DFT results

Task: estimate the Tersoff (force field) result for GeSi7 (C2/m) (-1.5% biaxial strain in the (010) plane).
Answer: volume 20 Å³ per atom

Task: estimate the DFT (PBEsol) result for 9R Li (R-3m, #166).
Answer: volume 20 Å³ per atom
When it is measured, the volume is 21.06 Å³/atom (20 K, diffraction).

Task: estimate the PBE+D3 result for Al2GaInN4 (I-4, #82) (at 10 GPa).
Answer: volume 11 Å³ per atom

Q: What does r²SCAN+SOC give for Rh2TiZn (Fm-3m, #225)?
A: The volume is 14 Å³ per atom.

Q: What does rev-vdW-DF2 give for ordered Ge0.75Si0.25 (P-4m2, #115)?
A: The volume is 23 Å³ per atom.

Task: estimate the PBE+D3(BJ) result for Ga2S2Se (P-3m1, #164) (at 0.5 GPa).
Answer: volume 22 Å³ per atom

Task: estimate the vdW-DF-cx result for argutite (GeO2) (at 3 GPa).
Answer: volume 10 Å³ per atom
As measured, GeO2 (P42/mnm) at ambient pressure has a volume of 9.23 Å³/atom (diffraction).

Q: What does r2SCAN meta-GGA give for Ca2O6SiTi (Fm-3m, #225)?
A: The volume is 10 Å³ per atom.
When it is measured, the volume is 10.17 Å³/atom (diffraction).

Task: estimate the DFT (PBEsol) result for MAX-phase AlNTi2.
Answer: volume 13 Å³ per atom

Task: estimate the r2SCAN meta-GGA result for AgCu2Al (F-43m).
Answer: volume 14 Å³ per atom

Task: estimate the DFT (PBE) result for C3GeSi8 (Cm, #8).
Answer: volume 16 Å³ per atom

Q: What does DFT (PBE) give for ordered Sn0.25Si0.75O2 (C2, #5)?
A: The volume is 16 Å³ per atom.

Task: estimate the SevenNet-0 (machine-learned potential) result for Bi2O2S (I4/mmm).
Answer: volume 18 Å³ per atom

Task: estimate the DFT (PBE) result for θ-CuGa2 (P4/mmm, #123).
Answer: volume 17 Å³ per atom
In the lab, it shows a volume of 15.59 Å³/atom (diffraction).

Task: estimate the MACE-MPA-0 (machine-learned potential) result for ordered PtGe0.25Si0.75 (R3m, #160).
Answer: volume 15 Å³ per atom

Q: What does PET-OMAD-S+D3(BJ) (machine-learned potential) give for HfO2 (Pbca, #61)?
A: The volume is 13 Å³ per atom.
Experimentally, it has a volume of 11.04 Å³/atom (diffraction).

Task: estimate the DFT-LDA result for Ge3Sb4 (P6_3/m, #176).
Answer: volume 32 Å³ per atom

Q: What does SevenNet-l3i5 (machine-learned potential) give for Au2In (P6_3/mmc, #194)?
A: The volume is 20 Å³ per atom.

Task: estimate the DFT (PBEsol) result for AsHLi4 (I4_1/a, #88) (-2.25% uniaxial strain along [001]).
Answer: volume 15 Å³ per atom

Task: estimate the DFT (PBEsol) result for Ba2BiNbO6 (P4/mmm).
Answer: volume 16 Å³ per atom

Task: estimate the r2SCAN meta-GGA result for MgSeTeZn (Pmm2, #25).
Answer: volume 28 Å³ per atom

Task: estimate the DFT (PBE) result for ordered Sn0.5Si0.5C (P-4m2, #115).
Answer: volume 13 Å³ per atom

Q: What does SevenNet-0 (machine-learned potential) give for O2Ti (anatase)?
A: The volume is 12 Å³ per atom.
As measured, it has a volume of 11.17 Å³/atom (diffraction).

Q: What does DFT (PBE) give for beta-SiZr (-1.5% biaxial strain in the (010) plane)?
A: The volume is 17 Å³ per atom.
Measurements on unstrained SiZr (Cmcm) find a volume of 17.49 Å³/atom (diffraction).